DFT results

OsNbO4 (P21, No. 4) / r2SCAN meta-GGA / volume per atom 11.2 Å³ per atom
Li2NiO2 (Immm) / r²SCAN+U / volume per atom 9.2 Å³ per atom; vs experimental value: volume 9.39 Å³/atom (diffraction)
YScF6 (Fm-3m, No. 225) / r2SCAN meta-GGA / volume per atom 18.4 Å³ per atom
Tl2Sb4S (R-3m, No. 166) / r²SCAN+rVV10 / volume per atom 32.6 Å³ per atom
W11Pt (Pmma, No. 51), spin-paired calculation / r2SCAN meta-GGA / volume per atom 15.9 Å³ per atom
XeBr2 (I4/mmm, No. 139) / r²SCAN+rVV10 / volume per atom 44.9 Å³ per atom
Cu5ScO4 (P21/c) / r2SCAN meta-GGA / volume per atom 13.0 Å³ per atom
Mn2Pd (Cmcm, No. 63) / r2SCAN meta-GGA / volume per atom 14.8 Å³ per atom
CuCoSe2 (R3m, No. 160), spin-paired calculation / r2SCAN meta-GGA / volume per atom 18.9 Å³ per atom
Li2Zn6FeGaO8(CO3)2 (Pc, No. 7) / r²SCAN+U / volume per atom 11.1 Å³ per atom
MgTa2O6 (Pbcn, No. 60) / r²SCAN+rVV10 / volume per atom 11.1 Å³ per atom; vs experimental value: MgTa2O6 (P42/mnm): volume 11.38 Å³/atom (diffraction)
Hf5Ti2B2 (P-6m2, No. 187) / r2SCAN meta-GGA / volume per atom 17.1 Å³ per atom
Rb2CuFeCl6 (Fm-3m, No. 225) / HSE06+D3 / volume per atom 23.3 Å³ per atom
ScNb3Fe8 (R3m) / r2SCAN meta-GGA / volume per atom 13.9 Å³ per atom
CrHfTiO7 (R-3m, No. 166) / r²SCAN+rVV10 / volume per atom 14.1 Å³ per atom
Cu2Fe2TeSe3 (C2, No. 5) / r2SCAN meta-GGA / volume per atom 22.3 Å³ per atom